Computed values

| Compound | Symmetry | Case | Functional | Remark | Result | experiment |
|---|---|---|---|---|---|---|
| potassium iron disulfide | C2/c, No. 15 | - | DFT-PBE | - | maximum on-site magnetic moment 2.66 μ_B; Js 0.00 T; energetic preference for ferromagnetism over the lowest-lying alternative ordering -387 meV per magnetic atom | ordered moment 2.43 μB (for Fe, moment 13 deg from chain axis) |
| Ra2GdWO6 | I4/mmm, No. 139 | - | r²SCAN+U | - | average volume per atom 15.7 Å³/atom | - |
| ZnZr2N2Cl4 | Pmm2, No. 25 | - | r²SCAN+rVV10 | - | mass per unit volume 3.66 g/cm^3; E_compound − E_competing phases 57 meV/atom; crystal binding energy relative to isolated atoms 5.04 eV/atom | - |
| Cs2CN2 | P-3m1, No. 164 | ISPIN = 1 | DFT-r2SCAN | - | heat of formation -0.45 eV/atom | - |
| ScMgAg | I4mm, No. 107 | - | DFT-r2SCAN | - | average volume per atom 20.6 Å³/atom | - |
| Cs3NbO2(O2)2 | P1, No. 1 | - | DFT-r2SCAN | - | heat of formation -1.86 eV/atom | - |
| BaCa(SO4)2 | P-3m1 | - | DFT-HSE06 | - | calculated Eg 7.19 eV | - |
| Y2BeNiO6 | Fm-3m, No. 225 | - | r²SCAN+U | - | calculated direct band gap 1.31 eV | - |
| BaPbZr2O6 | P4/mmm, No. 123 | - | DFT-r2SCAN | - | average volume per atom 14.6 Å³/atom | - |
| LiErS2 | R-3m, No. 166 | - | r²SCAN+rVV10 | 4f moments left out | magnetic moment 0.00 μB/atom | - |
| BCN | R3m, No. 160 | - | DFT-PBE | - | mass per unit volume 1.68 g/cm^3; E_compound − E_competing phases 174 meV/atom; crystal binding energy relative to isolated atoms 7.13 eV/atom | BCN (hexagonal): density 2.237 g/cm³ (powder, X-ray density, sample 2 of 3, X-ray diffraction) |
| YPtGe | P63/mmc | - | DFT-r2SCAN | - | mass per unit volume 9.93 g/cm^3; crystal binding energy relative to isolated atoms 5.74 eV/atom; density of states at the Fermi energy 0.649 per eV per atom | - |
| Nb2Ni3CdSn3 | Imm2, No. 44 | - | DFT-r2SCAN | - | magnetic moment 0.00 μB/atom | - |
| rhombohedral potassium metaniobate | R3m, No. 160 | - | DFT-r2SCAN | - | heat of formation -2.78 eV/atom | KNbO3 (orthorhombic perovskite, Amm2): formation enthalpy -1336 kJ/mol (powder, 298 K, oxide melt solution calorimetry with thermochemical cycle) |
| Ba4Fe4O9 | Fmmm | - | DFT-r2SCAN | - | heat of formation -2.25 eV/atom | - |
| IrTeBr | P63mc, No. 186 | - | DFT-r2SCAN | - | electronic dielectric permittivity εel (r2SCAN meta-GGA) 9.17 | - |
| VCrAs2 | P4/mmm, No. 123 | - | DFT-r2SCAN | - | heat of formation -0.35 eV/atom | - |
| Li3Co2O5 | P-1 | - | r²SCAN+U | - | magnetic moment 0.10 μB/atom | - |
| Yb2VO4 | P42/ncm, No. 138 | - | DFT-HSE06 | - | magnetic moment 0.14 μB/atom | - |
| RbRh3Pb2 | P6/mmm, No. 191 | - | DFT-r2SCAN | - | magnetic moment 0.00 μB/atom | - |
| AlSb | F-43m | - | r²SCAN+rVV10 | - | mass per unit volume 4.23 g/cm^3; E_compound − E_competing phases -238 meV/atom; crystal binding energy relative to isolated atoms 3.51 eV/atom | density 4.25 g/cm³ (zincblende), cohesive energy 160 kcal/mol |
| Hf3Ni3Sb2As2 | I213, No. 199 | - | DFT-r2SCAN | - | average volume per atom 17.2 Å³/atom | - |
| Ti3Se3SBr4 | Pm, No. 6 | - | r²SCAN+rVV10 | - | heat of formation -1.33 eV/atom | - |
| ZnNiGa2S4 | I-4, No. 82 | - | DFT-HSE06 | - | calculated direct band gap 0.86 eV | - |